First-principles data

Task: estimate the PET-OMAD-S (machine-learned potential) result for Al replacing Zn (AlZn) (site 2 of 5) in Y2AuZn7 (space group C222) (1 in 21).
Answer: ΔE_sub -0.25 eV

Q: What does rVV10 give for U4ReOsAl6 (10-10) (space group P-3m1) (4.5 Å film)?
A: The work function is 3.81 eV.

Task: estimate the optB86b-vdW result for Mg3Ga (311) (space group Pm-3m) (11.7 Å film).
Answer: electronic density of states near the Fermi level (within about 0.2 eV) 0.423 states/eV per atom

Q: What does PBEsol give for L10 PtHg?
A: The cell volume per atom is 17.2 A^3/atom.
As measured, PtHg (P4/mmm) has a volume of 16.88 Å³/atom (diffraction).